Computed values

Crystal, Symmetry, expt., Method, Remark, Result
Ca7AgZn8O16 (calcium silver zinc oxide), #31, -, r2SCANh, the magnetic order is undecided, largest atomic magnetic moment 0.38 μ_B; spontaneous magnetization 0.03 T; energy gain of the FM state over the most stable alternative spin configuration 28 meV per magnetic atom
Tm2YCo intermetallic, #62, -, r²SCAN, 4f moments left out; the magnetic order is undecided, largest atomic magnetic moment 0.43 μ_B; spontaneous magnetization 0.00 T; magnitude of the spin polarisation of the Fermi-level density of states 0.00 %; energy gain of the FM state over the most stable alternative spin configuration -1 meV per magnetic atom
Ag2MnCrSe4 (silver manganese chromium selenide), #160, -, r2SCAN+rVV10, the magnetic order is undecided, largest atomic magnetic moment 3.93 μ_B; spontaneous magnetization 0.48 T; magnitude of the spin polarisation of the Fermi-level density of states 100 %; energy gain of the FM state over the most stable alternative spin configuration 1 meV per magnetic atom
V2Te (vanadium telluride), #59, -, r²SCAN, -, largest atomic magnetic moment 2.35 μ_B; spontaneous magnetization 0.00 T; magnitude of the spin polarisation of the Fermi-level density of states 0.00 %
CeCoSi2 (cerium cobalt silicide), #63, -, r²SCAN, the magnetic order is undecided, largest atomic magnetic moment 0.35 μ_B; spontaneous magnetization 0.00 T; magnitude of the spin polarisation of the Fermi-level density of states 0.00 %; energy gain of the FM state over the most stable alternative spin configuration -2 meV per magnetic atom
WMn4Sn4 intermetallic, #12, -, r²SCAN, the magnetic order is undecided, largest atomic magnetic moment 3.89 μ_B; spontaneous magnetization 0.04 T; magnitude of the spin polarisation of the Fermi-level density of states 33 %; energy gain of the FM state over the most stable alternative spin configuration -47 meV per magnetic atom
FeHfMn2SiTi, #36, -, r²SCAN, -, largest atomic magnetic moment 2.53 μ_B; spontaneous magnetization 0.68 T; magnitude of the spin polarisation of the Fermi-level density of states 46 %
Sr3Y8CuF32 (strontium yttrium copper fluoride), #1, -, r²SCAN, the magnetic order is undecided, largest atomic magnetic moment 0.78 μ_B; spontaneous magnetization 0.02 T; energy gain of the FM state over the most stable alternative spin configuration 0.0 meV per magnetic atom
ScCo2Ge (scandium cobalt germanide), #225, -, r²SCAN, -, largest atomic magnetic moment 1.15 μ_B; spontaneous magnetization 0.00 T; magnitude of the spin polarisation of the Fermi-level density of states 0.00 %; energy gain of the FM state over the most stable alternative spin configuration -31 meV per magnetic atom
MnHf3Se7 (manganese hafnium selenide), #147, -, r2SCAN+U, -, largest atomic magnetic moment 4.52 μ_B; spontaneous magnetization 0.00 T; energy gain of the FM state over the most stable alternative spin configuration -42 meV per magnetic atom
MnAl4, Im-3m, -, r²SCAN, -, largest atomic magnetic moment 1.88 μ_B; spontaneous magnetization 0.00 T; magnitude of the spin polarisation of the Fermi-level density of states 0.00 %; energy gain of the FM state over the most stable alternative spin configuration -146 meV per magnetic atom
MnVW4Se12 (manganese vanadium tungsten selenide), #174, -, r2SCAN+rVV10, -, largest atomic magnetic moment 2.51 μ_B; spontaneous magnetization 0.00 T
Ba14GdKNi16O32, #6, -, r2SCAN+U, the magnetic order is undecided, largest atomic magnetic moment 6.87 μ_B; spontaneous magnetization 0.08 T; energy gain of the FM state over the most stable alternative spin configuration 0.0 meV per magnetic atom
Fe2NiO8Si2, #14, -, r2SCAN+U, -, largest atomic magnetic moment 3.99 μ_B; spontaneous magnetization 0.00 T; energy gain of the FM state over the most stable alternative spin configuration -69 meV per magnetic atom
ThTaMoO6 (thorium tantalum molybdenum oxide), #14, -, r2SCAN+U+rVV10, -, largest atomic magnetic moment 1.70 μ_B; spontaneous magnetization 0.00 T; energy gain of the FM state over the most stable alternative spin configuration -22 meV per magnetic atom
Ni2O8Si2Ti, #12, -, r2SCAN+U, -, largest atomic magnetic moment 1.70 μ_B; spontaneous magnetization 0.00 T; energy gain of the FM state over the most stable alternative spin configuration -7 meV per magnetic atom
ThNiH3 (thorium nickel hydride), #63, -, r²SCAN, the magnetic order is undecided, largest atomic magnetic moment 0.12 μ_B; spontaneous magnetization 0.03 T; magnitude of the spin polarisation of the Fermi-level density of states 20 %; energy gain of the FM state over the most stable alternative spin configuration 0.0 meV per magnetic atom
BFe3O5, #10, "BFe3O5 (low-temperature charge-ordered ludwigite, doubled c, Pnma): ordered moment 3.9 μB (for Fe, 10 K, neutron powder diffraction)", r2SCAN+U, the magnetic order is undecided, largest atomic magnetic moment 4.01 μ_B; spontaneous magnetization 0.00 T; energy gain of the FM state over the most stable alternative spin configuration -51 meV per magnetic atom
CaN2 (calcium nitride), #139, -, r²SCAN, -, largest atomic magnetic moment 0.25 μ_B; spontaneous magnetization 0.00 T; energy gain of the FM state over the most stable alternative spin configuration -43 meV per magnetic atom
2H-VTe2, P63/mmc, -, r2SCAN+rVV10, -, largest atomic magnetic moment 1.27 μ_B; spontaneous magnetization 0.00 T; magnitude of the spin polarisation of the Fermi-level density of states 0.00 %; energy gain of the FM state over the most stable alternative spin configuration -5 meV per magnetic atom
Hf2Bi intermetallic, #139, -, r²SCAN, the magnetic order is undecided, largest atomic magnetic moment 0.13 μ_B; spontaneous magnetization 0.07 T; magnitude of the spin polarisation of the Fermi-level density of states 20 %; energy gain of the FM state over the most stable alternative spin configuration 3 meV per magnetic atom
6H-BaTcO3, P63/mmc, -, r²SCAN, -, largest atomic magnetic moment 1.46 μ_B; spontaneous magnetization 0.00 T; energy gain of the FM state over the most stable alternative spin configuration -307 meV per magnetic atom
Tl4Nb4O13, F-43m, -, r²SCAN, -, largest atomic magnetic moment 0.57 μ_B; spontaneous magnetization 0.08 T; magnitude of the spin polarisation of the Fermi-level density of states 8 %
Mn2C (manganese carbide), #58, -, r²SCAN, -, largest atomic magnetic moment 2.55 μ_B; spontaneous magnetization 1.95 T; magnitude of the spin polarisation of the Fermi-level density of states 13 %; energy gain of the FM state over the most stable alternative spin configuration 75 meV per magnetic atom